{"formula": "orthorhombic Al5GaP5As", "sg": "Pmm2, #25", "case": "shear strain of +2.25% between the [001] and [010] directions", "xc": "HSE12s", "calculated lowest direct band-gap energy E_dir [eV]": 2.085, "hole effective mass m_h* harmonically averaged over directions [mₑ]": 0.331}
{"formula": "rhombohedral Na2ZrSeO6", "sg": "R-3, #148", "case": "(0001) plane strained biaxially by -1%", "xc": "HSE06", "calculated lowest direct band-gap energy E_dir [eV]": 3.970, "strain energy per atom [meV atom⁻¹]": 2.441, "avg. in-plane stress (+ = tension) [GPa]": -3.354}
{"formula": "trigonal Ca2Al2Te5", "sg": "P-3m1, #164", "xc": "HSE03", "calculated lowest direct band-gap energy E_dir [eV]": 0.892}
{"formula": "orthorhombic SrS3", "sg": "Aea2, #41", "case": "under biaxial strain of +2.4% in the (001) plane, other dimensions fixed", "xc": "HSE06", "calculated lowest direct band-gap energy E_dir [eV]": 2.226, "hole effective mass m_h* harmonically averaged over directions [mₑ]": 0.781, "strain energy per atom [meV atom⁻¹]": 5.962, "avg. in-plane stress (+ = tension) [GPa]": 1.616}
{"formula": "BaZrO3", "sg": "I4/mcm", "case": "+4.5% shear strain between [110] and [001]", "xc": "optB86b-vdW", "calculated lowest direct band-gap energy E_dir [eV]": 3.093, "lab value": "unstrained BaZrO3 (cubic perovskite, Pm-3m): smallest direct gap = 4.89 eV (UV-visible transmittance)"}
{"formula": "zircon-type ScPO4", "case": "under uniaxial strain of +1.6% in the [100] direction", "xc": "HSE06", "calculated lowest direct band-gap energy E_dir [eV]": 6.928}
{"formula": "monoclinic Li2PbSnS2Se2", "sg": "P2, #3", "case": "(001) plane strained biaxially by +0.75%", "xc": "r²SCAN", "calculated lowest direct band-gap energy E_dir [eV]": 2.368}
{"formula": "cubic Si3N4", "xc": "mTASK", "calculated lowest direct band-gap energy E_dir [eV]": 5.176, "lab value": "band gap = 4.8 eV (cubic spinel, powder, soft X-ray absorption and emission spectroscopy)"}